Q: What does SevenNet-0 (machine-learned potential) give for InTiTe2 (P4/mmm) (remark: without LO-TO splitting)?
A: The highest optical phonon frequency at Γ is 131 cm^-1.

Task: estimate the PET-OMAD-S (machine-learned potential) result for Cu4AgAl5 (P4/mmm) (-2.4% uniaxial strain along [110]).
Answer: strain energy per atom 2.614 meV per atom and axial stress under uniaxial loading (tensile positive) -2.766 GPa

Task: estimate the MACE-MPA-0 (machine-learned potential) result for Au4Pd4Ge (I4/mmm, no. 139).
Answer: ΔHf -0.11 eV/atom

Task: estimate the rVV10 result for Ge2H6Zn (P21/c, no. 14).
Answer: conduction-band effective mass 0.43 m0

Task: estimate the DFT (r2SCAN) result for PbCd2S3 (P3m1, no. 156).
Answer: theoretical direct band gap 1.879 eV

Experimentally, unstrained Ba2UP2O10 (C2/m) has a volume of 15.35 Å³/atom (293 K, diffraction).
Task: estimate the PET-MAD-S 1.6 (machine-learned potential) result for Ba2UP2O10 (C2/m, no. 12) (+0.75% biaxial strain in the (100) plane).
Answer: volume per atom 15.7 Å³ per atom

Task: estimate the DFT (r2SCAN) result for CoGaB2O6 (R-3, no. 148) (spins ferromagnetic).
Answer: theoretical electronic band gap 0.00 eV

Task: estimate the DFT (r2SCAN) result for VAu2 (Cmcm) (-0.5% biaxial strain in the (001) plane).
Answer: DOS within ~0.4 eV of EF 0.618 states/eV per atom and largest single-site spin moment (m_max) 2.138 Bohr magnetons